GGA-PBE run on InAlO3 (space group P6_3/mmc), at 1.5 GPa finished: effective mass of electrons = 0.28 m₀
GFN1-xTB (tight binding) run on alpha-silicon nitride (space group P31c), +0.5% biaxial strain in the (0001) plane finished: energy difference ΔE with respect to the unstrained lattice = 0.616 meV per atom, mean in-plane stress σ∥ (positive = tensile) = 1.769 GPa
DFT-LDA run on MoVSe4 (space group Cmmm) (remark: doubtful: it includes the strain energy of another functional's geometry) finished: ΔEf = -0.40 eV/atom
GGA-PBEsol run on Be2MnCo (space group Fm-3m) finished: lattice parameter a = 5.248 Å, volumetric mass density = 6.061 g/cm3, mean nearest-neighbor separation = 2.272 Å
bond-order (force field) run on CdZn2Te3 (space group C2221) finished: bulk modulus B = 48 GPa
GGA-PBEsol run on BaSnTe2 (space group R-3m) finished: calculated direct gap Eg,dir = 1.198 eV
HSE06 hybrid DFT run on GeSiO4 (space group P-6m2) finished: calculated Eg = 6.21 eV
PET-OMat-S (machine-learned potential) run on ZrMoN2 (space group P-3m1) finished: ΔEf = -0.87 eV/atom
SevenNet-l3i5 (machine-learned potential) run on Ca2TiSiO6 (space group P4/mmm) finished: ΔEf = -2.96 eV/atom
GGA-PBE run on TiO2 (titanium dioxide) (space group P6_222), +2% biaxial strain in the (10-10) plane, other dimensions held (remark: without LO-TO splitting) finished: highest optical phonon frequency at Γ = 918 1/cm; vs measured: unstrained TiO2 (rutile, P42/mnm): highest zone-centre phonon = 826 cm⁻¹ (Raman)
GGA-PBE run on cubic double perovskite Ba2BiTaO6, -0.75% uniaxial strain along [001] finished: volumetric mass density = 7.774 g/cm3, mean nearest-neighbor separation = 2.243 Å, minimum first-shell distance around Bi = 2.313 Å, distance from bismuth to the furthest atom in its first coordination sphere = 2.339 Å, mean ε_trans = 0.157 %
GGA-PBE run on LuLaIr6B4 (space group P6/mmm), +1.5% uniaxial strain along [0001] finished: mean ε_trans = -0.406 %
r2SCAN meta-GGA run on SmAsO4 (samarium arsenate) (space group I4_1/a), -3.6% uniaxial strain along [100] finished: net magnetic moment μ = 0.83 μB/atom
GGA-PBEsol run on ZrNiSi2 (space group Pmma), on the lattice of ZrTiSi2 finished: mean nearest-neighbor separation = 2.444 Å, mean bond length between the Ni site and its 7 nearest neighbours = 2.539 Å
PET-OMat-S (machine-learned potential) run on MgCd2ZnS4 (space group P3m1), +2% uniaxial strain along [1-100], other dimensions held finished: energy difference ΔE with respect to the unstrained lattice = 2.396 meV per atom, longitudinal stress in uniaxial tension (+) or compression (−) = 1.587 GPa
GGA-PBE run on fluorite-type nickel disilicide, +3% biaxial strain in the (001) plane finished: D(E) averaged from about 0.2 eV below to about 0.2 eV above EF = 0.305 states/eV per atom, average Fermi velocity = 6.807 10⁵ m/s, energy difference ΔE with respect to the unstrained lattice = 8.402 meV per atom, mean in-plane stress σ∥ (positive = tensile) = 3.504 GPa